First-principles data

When HgS (F-43m) is measured, the volume is 25.05 Å³/atom (diffraction). With r2SCAN+rVV10, we obtain for HgS (P6_3mc) a mean atomic volume of 25.6 Å³ per atom. Calculations on LaO6SbZr (P312) (spin-unpolarized) with r2SCAN yield a mean atomic volume of 14.5 Å³ per atom. Calculations on CaCdF8NaY (Pmmm) with r2SCAN yield a mean atomic volume of 13.1 Å³ per atom. In experiments on TbCoO3 (Pnma), the volume is 10.42 Å³/atom (diffraction). With r2SCAN+rVV10, we obtain for TbCoO3 (Pnma) a mean atomic volume of 10.2 Å³ per atom. Calculations on Cu8Ga7O16Sb (C2/m) with PBEsol yield a mean atomic volume of 11.4 Å³ per atom. Measurements on HfO2 (P21/c) find a volume of 11.53 Å³/atom (diffraction). With r2SCAN, we obtain for tetragonal HfO2 a mean atomic volume of 11.0 Å³ per atom. When HgZr (P4/mmm) is measured, the volume is 20.65 Å³/atom (diffraction). Calculations on HgZr (P4/mmm) with r2SCAN+rVV10 yield a mean atomic volume of 21.1 Å³ per atom. Calculations on Al2CdO4 (R3m) with r2SCAN yield a mean atomic volume of 10.8 Å³ per atom. Calculations on Ga2TiZn (P4/mmm) with r2SCAN+rVV10 yield a mean atomic volume of 14.7 Å³ per atom. With r2SCANh, we obtain for LuAg40Sb7S32 (Cm) a mean atomic volume of 21.4 Å³ per atom. Calculations on CuGa2Te4 (I-4) with r2SCAN yield a mean atomic volume of 29.3 Å³ per atom. Calculations on HfSe4Te (P2/m) with optB86b-vdW yield a mean atomic volume of 26.6 Å³ per atom. Calculations on BaMg3Pb9 (C2/m) with r2SCAN yield a mean atomic volume of 30.2 Å³ per atom. Calculations on NaO8V3 (P2_1/m) with r2SCAN yield a mean atomic volume of 12.4 Å³ per atom. Calculations on Cs2NiSb2 (Cmcm) with r2SCAN yield a mean atomic volume of 38.0 Å³ per atom. Calculations on CuPt-ordered InGaP2 (R3m) with r2SCAN yield a mean atomic volume of 23.0 Å³ per atom.